Ba4MgIn2 (R-3m) by r²SCAN → volume 44.2 Å³ per atom
Rb2TlAsF6 (R3) by r²SCAN → volume 19.8 Å³ per atom
Y3Sc2In3 (Immm) by r²SCAN → volume 26.2 Å³ per atom
SrMg2Si2 (P21/m) by r²SCAN → volume 22.9 Å³ per atom
C26H36Al2Cl6N2 (P-1) by r2SCAN+rVV10 → volume 10.2 Å³ per atom
TlBiW2O8 (C2/c) by r²SCAN → volume 13.9 Å³ per atom
C14H14N4O6 (P-1) by r2SCAN+rVV10 → volume 8.9 Å³ per atom; vs expt.: volume 8.87 Å³/atom (100 K, diffraction)
C4H10O6Zn (zinc acetate dihydrate) (C2/c) by r2SCAN+rVV10 → volume 8.6 Å³ per atom; vs expt.: volume 9.86 Å³/atom (292 K, diffraction)
LaCoAl4 (Pmma) by r²SCAN → volume 18.1 Å³ per atom; vs expt.: volume 18.40 Å³/atom (diffraction)
Li4VF7 (F-43m) by r2SCAN+U → volume 11.8 Å³ per atom
Pd2Pt3Ga (C2/m) by r²SCAN → volume 15.0 Å³ per atom
LiNp4O12 (P-1) by r²SCAN → volume 15.4 Å³ per atom
Pt6AgSn (P4/mmm) by r²SCAN → volume 16.0 Å³ per atom
Y3Mg3IrZn2 (P-62m) by r²SCAN → volume 22.2 Å³ per atom
LiAg3HfTe4 (P-43m) by r2SCAN+rVV10 → volume 29.7 Å³ per atom
MgCo6As2P2 (Amm2) by r²SCAN → volume 12.0 Å³ per atom
Ca3Zn2Sn4 (C2/m) by r²SCAN → volume 25.7 Å³ per atom
AlCrSe3 (P21/m) by r2SCAN+rVV10 → volume 23.5 Å³ per atom
SrLa3 (P4/mmm) by r²SCAN → volume 41.1 Å³ per atom
Ta3MnAl2C (Fd-3m) by r²SCAN → volume 14.1 Å³ per atom
FeZn2 (Cmcm) by r²SCAN → volume 13.1 Å³ per atom
La4Ni3C5 (C2/m) by r²SCAN → volume 16.8 Å³ per atom
C8H21O4PS (P-1) by r2SCAN+rVV10 → volume 8.3 Å³ per atom
Zr2Pd2GaBi (I-42d) by r²SCAN → volume 21.1 Å³ per atom